Calculated properties

When CuWO4 (P-1) is measured, the ordered moment is 0.67 μB (for Cu). When triclinic CuWO4 (P-1) is calculated with HISS (remark: not the ground state), the calculated HOMO-LUMO energy gap ΔEHL is 3.875 eV and the largest local magnetic moment (spin contribution) is 0.814 μ_B. We ran HSE06 on Nb substituting for Sc in rock-salt ScS (Fm-3m) (1 in 16) (remark: doubtful: it includes the strain energy of another functional's geometry) and found that its energy of substitution is 2.66 eV. When Bi3Sb5O4S8 (Imm2) is calculated with LDA (remark: doubtful: it includes the strain energy of another functional's geometry), the ΔHf is -0.78 eV/atom. When the (100) AlSiP3 surface (Pnma, no. 62) (11.7 Å film) is calculated with r²SCAN (remark: doubtful: the cells may differ in a second way, such as a distortion that only some of them made, so their differences needn't come from the stated change), the surface energy σ is 0.91 J/m2. We ran BLYP on Al3Cu2 (P-3m1, no. 164) and found that its DOS within ~0.4 eV of EF is 0.271 states/eV per atom. When the (100) surface of HfCo2B2 (I4/mmm) (5.1 Å film) is calculated with PBEsol+DMFT, the maximum PM-phase persistent d-shell moment is 0.209 μ_B, the largest instantaneous d-shell moment m_inst is 1.456 μ_B and the mass enhancement factor is 1.271. When the (100) BiMgBaF surface (P4/nmm, no. 129) (7.0 Å film) is calculated with HSE06, the mean NN distance is 2.698 Å, the extent of the slab's atomic coordinates along the surface normal is 5.108 Å and the closest atom–atom distance is 2.498 Å. When V_As^0 in AlB2PAs2 (Imm2, no. 44) (30-atom cell) is calculated with PBE0 (remark: doubtful: the run may have ended in a false, metastable or unconverged electronic or spin state), the calculated largest energy gap near the Fermi level is 0.704 eV and the calculated HOMO-LUMO energy gap ΔEHL is 0.000 eV. When the (11-20) 3R-AgScO2 surface (9.6 Å film) is calculated with LDA (remark: doubtful: it includes the strain energy of another functional's geometry), the surface energy σ is 1.21 J/m2. We ran AM05 on Pd5MgSrP2 (P4/mmm, no. 123) and found that its DOS within ~0.4 eV of EF is 0.335 states/eV per atom. We ran r²SCAN on Sc3Ca2Li3 (Amm2, no. 38) and found that its ΔHf is 0.29 eV/atom. We ran GGA-PBEsol on a (10-10) film of CsBr (about 13 Å thick, with K for the outermost Cs) and found that its conduction band minimum below the vacuum level is 1.44 eV. When MgAu6Zn5 (Immm) is calculated with r²SCAN, the DOS within ~0.4 eV of EF is 0.221 states/eV per atom. We ran GGA-PBEsol on V_Ge^0 (site 2 of 4) in NiPt3Ti4Ge4 (R3m, no. 160) (36-atom cell) (remark: doubtful: the moment doesn't fit the electron count, so bands are partly filled on this k-mesh) and found that its net μ_spin per cell is 0.819 μ_B and its largest local magnetic moment (spin contribution) is 0.107 μ_B. When CuIrSc2 (Fm-3m, no. 225) is calculated with r²SCAN, the DOS within ~0.4 eV of EF is 0.550 states/eV per atom. We ran EV93 on the (10-10) Ni2LaMgAs2 surface (P-3m1, no. 164) (10.7 Å film) and found that its DOS within ~0.2 eV of EF is 0.577 states/eV per atom. We ran r2SCAN+rVV10 on the (100) Ni2Si surface (P4/nmm, no. 129) (5.1 Å film) and found that its DOS within ~0.2 eV of EF is 0.434 states/eV per atom. When H_O (site 1 of 4) in GaLa3O6 (Cmc21, no. 36) (1 in 24) is calculated with HSE06, the calculated largest energy gap near the Fermi level is 3.236 eV, the calculated HOMO-LUMO energy gap ΔEHL is 1.244 eV, the net μ_spin per cell is 1 μ_B and the largest local magnetic moment (spin contribution) is 0.102 μ_B. When the (100) surface of Pt2Au (I4/mmm) (4.2 Å film) is calculated with HSE06 (remark: doubtful), the E_vac − EF is 5.07 eV. When MnHf6AsP (P-6, no. 174) is calculated with GGA-PBEsol, the V/N is 17.9 Å^3/atom. We ran GGA-PBEsol on Hf6C5O (C2/m, no. 12) and found that its ΔHf is -1.34 eV/atom. When In_Ge (site 1 of 5) in Sn6Ge5Si5 (P3m1, no. 156) (1 in 15) is calculated with r²SCAN, the lattice constant a is 4.195 Å, the c-axis lattice parameter is 27.79 Å, the avg. dopant–NN distance (4 neighbors) is 2.684 Å and the per-atom volume change ΔV/V0 is 0.809 %. Experimentally, V (Im-3m) has a work function of 4.11 eV (mean of literature values). When the (0001) bcc V surface (10.6 Å film) is calculated with GGA-PBEsol, the E_vac − EF is 3.95 eV. When the (100) surface of CaCu2GaGe (Imm2) (12.0 Å film) is calculated with TM (remark: doubtful: it includes the strain energy of another functional's geometry), the surface energy σ is 1.27 J/m2. When Sb_Te (site 1 of 4) in NbTaZr2Te8 (P-3m1, no. 164) (1 in 24) is calculated with TASK, the DOS within ~0.4 eV of EF is 0.407 states/eV per atom. We ran r²SCAN on Al10Cu2Pt3 (C2/m, no. 12) and found that its lattice constant a is 7.137 Å, its b is 4.121 Å and its c-axis lattice parameter is 17.12 Å. When a (10-10) film of Bi2PdCa6 (about 7 Å thick (on the ordered crystal's own axes), with Y for the outermost Ca) is calculated with TM, the calculated VBM–CBM gap is 0.00 eV. When a neutral Ca interstitial in Ca2CdI6 (P-31m) (27-atom cell) is calculated with r2SCAN+D3(BJ) (remark: doubtful: the moment doesn't fit the electron count, so bands are partly filled on this k-mesh), the calculated largest energy gap near the Fermi level is 2.486 eV and the calculated HOMO-LUMO energy gap ΔEHL is 0.000 eV. We ran SCAN+rVV10 on GaInPd4Sr2 (C2/c, no. 15) and found that its DOS within ~0.4 eV of EF is 0.341 states/eV per atom. When Sc4InAlN6 (P2/m) is calculated with HSE06, the calculated largest energy gap near the Fermi level is 1.915 eV and the calculated HOMO-LUMO energy gap ΔEHL is 1.915 eV. We ran OFR2 on AgCu4Al3 (Pmma) and found that its DOS within ~0.4 eV of EF is 0.238 states/eV per atom. When Ir8Ru3 (C2/m, no. 12) is calculated with MACE-MPA-0 (machine-learned potential), the V/N is 14.3 Å^3/atom.